Calculated properties

V7O15 [Cm, #8]
functional: r2SCAN+U
density: 3.29 g/cm³
energy above competing phases: 55 meV/atom

Li2O [P63mc]
functional: r²SCAN
volume: 8 Å³ per atom
measured: Li2O (Fm-3m): volume 8.18 Å³/atom (diffraction)